Calculated properties

MnAlSi (space group #107) by DFT-HSE06 => calculated widest gap near the Fermi level 2.041 eV, calculated gap between filled and empty levels 2.041 eV
Mg2Si (space group Fm-3m) by DSH => calculated widest gap near the Fermi level 0.583 eV, calculated gap between filled and empty levels 0.583 eV; vs experiment: band gap 0.77 eV (extrapolated to 0 K)
ordered W0.5Mo0.5Se0.5Te1.5 (space group #187), niobium substitutional on tungsten (next to 6 Te), on 1 of 6 sublattice sites by DFT-HSE06 => calculated widest gap near the Fermi level 0.391 eV, calculated gap between filled and empty levels 0.000 eV
US2O9 (space group #2), phosphorus substitutional on oxygen (site 1 of 9), on 1 of 18 sublattice sites by r2SCAN0 (remark: doubtful) => calculated widest gap near the Fermi level 3.297 eV
CaV2O6 (space group C2/m), Re substituting for V, 16.7% Re by DFT-HSE06 => calculated widest gap near the Fermi level 1.523 eV, calculated gap between filled and empty levels 1.253 eV, largest spin moment on one atom 0.638 μB
NbVO5 (space group #62), gallium substitutional on vanadium, on 1 of 4 sublattice sites by DFT-r2SCAN (remark: doubtful: the moment doesn't fit the electron count, so bands are partly filled on this k-mesh) => calculated widest gap near the Fermi level 2.209 eV, calculated gap between filled and empty levels 0.000 eV
Tl2SiSe3 (space group #2), neutral selenium-site vacancy (site 1 of 3), simulation box of 36 atoms by HISS => calculated widest gap near the Fermi level 2.271 eV, calculated gap between filled and empty levels 2.271 eV; vs experiment: undoped Tl2SiSe3 (phase not stated): band gap 2.1 eV
SrPb2Te3 (space group #164), neutral tellurium-site vacancy (next to 6 Pb), simulation box of 24 atoms by GW (G0W0 from r2SCAN) => calculated widest gap near the Fermi level 1.389 eV, calculated gap between filled and empty levels 1.389 eV
ordered Mg0.75Cd0.125Zn0.125O (space group #65) by DFT-r2SCAN => calculated widest gap near the Fermi level 2.542 eV, calculated gap between filled and empty levels 2.542 eV
CdAl4P4Se (space group #160), neutral antisite phosphorus on the aluminum sublattice (site 1 of 4), simulation box of 40 atoms by DFT-HSE06 (remark: doubtful) => calculated widest gap near the Fermi level 0.491 eV
In2SnTeO8 (space group #65) by WC => calculated widest gap near the Fermi level 0.384 eV, calculated gap between filled and empty levels 0.384 eV
AlB5N6 (space group #156) by LC-ωPBE => calculated widest gap near the Fermi level 10.09 eV, calculated gap between filled and empty levels 10.09 eV
scheelite-type YVO4 (space group #88) by r2SCAN-L => calculated widest gap near the Fermi level 3.002 eV, calculated gap between filled and empty levels 3.002 eV; vs experiment: YVO4 (I41/amd): band gap 3.5 eV (host of activated phosphor)
Sr3CoRuO6 (space group #167) by HSEsol => calculated widest gap near the Fermi level 1.582 eV, calculated gap between filled and empty levels 1.582 eV, largest spin moment on one atom 2.716 μB
Ge6S3SeTe2 (space group #6), neutral tellurium-site vacancy (site 2 of 2), simulation box of 24 atoms by DFT-HSE06 => calculated widest gap near the Fermi level 0.523 eV, calculated gap between filled and empty levels 0.523 eV
SnPt2S2Se4 (space group #156), neutral selenium-site vacancy (site 2 of 4), simulation box of 36 atoms by HSE12 => calculated widest gap near the Fermi level 0.284 eV, calculated gap between filled and empty levels 0.284 eV
β-MoSi2 (space group #180) by DFT-HSE06 => calculated widest gap near the Fermi level 0.569 eV, calculated gap between filled and empty levels 0.569 eV
Hg2Zn4S3Se3 (space group #1), magnesium substitutional on zinc (site 2 of 4), on 1 of 8 sublattice sites by optB88-vdW => calculated widest gap near the Fermi level 0.492 eV, calculated gap between filled and empty levels 0.492 eV
LiBeN (space group #14), germanium substitutional on nitrogen, on 1 of 16 sublattice sites by DFT-HSE06 => calculated widest gap near the Fermi level 1.270 eV, calculated gap between filled and empty levels 1.270 eV, net spin moment of the cell 1 μB, largest spin moment on one atom 0.183 μB
ordered In0.25Ga0.25Al0.5P (space group #25), neutral antisite indium on the gallium sublattice, simulation box of 64 atoms by DD-r2SCANH => calculated widest gap near the Fermi level 2.408 eV, calculated gap between filled and empty levels 2.408 eV
Ba3Zr2PbO9 (space group #164) by DD-RSH-CAM => calculated widest gap near the Fermi level 5.630 eV, calculated gap between filled and empty levels 5.630 eV
NaAlSe2 (space group #15) by AM05 => calculated widest gap near the Fermi level 2.722 eV, calculated gap between filled and empty levels 2.722 eV
BaBiBO4 (space group #2), neutral oxygen-site vacancy (site 1 of 3), simulation box of 28 atoms by PBEsol+D3(BJ) => calculated widest gap near the Fermi level 1.455 eV, calculated gap between filled and empty levels 1.455 eV
Cu2ZnSnS4 (space group #31) by DFT-HSE06 => calculated widest gap near the Fermi level 1.337 eV, calculated gap between filled and empty levels 1.337 eV
SrPdPt2O6 (space group #65), neutral oxygen-site vacancy (4-fold site), simulation box of 30 atoms by LC-ωPBE => calculated widest gap near the Fermi level 4.788 eV, calculated gap between filled and empty levels 4.788 eV
eulytine (Bi4Si3O12), cobalt substitutional on bismuth, on 1 of 8 sublattice sites by DFT-HSE06 (remark: doubtful) => calculated widest gap near the Fermi level 2.493 eV; vs experiment: undoped Bi4Si3O12 (I-43d): optical gap 4.35 eV (single crystal, transmission cut-off wavelength)
chalcopyrite CdGeP2, hafnium substitutional on cadmium, on 1 of 16 sublattice sites by AM05 (remark: doubtful: the moment doesn't fit the electron count, so bands are partly filled on this k-mesh) => calculated widest gap near the Fermi level 0.682 eV, calculated gap between filled and empty levels 0.000 eV; vs experiment: undoped CdGeP2 (chalcopyrite, I-42d): band gap 1.8 eV (298 K)
Pd2AgS3 (space group #164), neutral sulfur-site vacancy, simulation box of 36 atoms by DFT-PBEsol => calculated widest gap near the Fermi level 0.201 eV, calculated gap between filled and empty levels 0.201 eV
Cu2O3 (space group #43), palladium substitutional on copper, on 1 of 12 sublattice sites by DFT-HSE06 (remark: doubtful: it relaxed to a cell whose proportions differ from the given one's by over 8%) => calculated widest gap near the Fermi level 0.636 eV, calculated gap between filled and empty levels 0.000 eV
Sr2ZnPBi (space group #2) by DFT-HSE06 => calculated widest gap near the Fermi level 0.791 eV, calculated gap between filled and empty levels 0.791 eV
TlInBr3 (space group #146), cadmium substitutional on indium (site 2 of 2), on 1 of 6 sublattice sites by DFT-HSE06 => calculated widest gap near the Fermi level 0.475 eV, calculated gap between filled and empty levels 0.000 eV
CsHPtF6 (space group #5) by r2SCAN+rVV10 => calculated widest gap near the Fermi level 2.802 eV, calculated gap between filled and empty levels 2.802 eV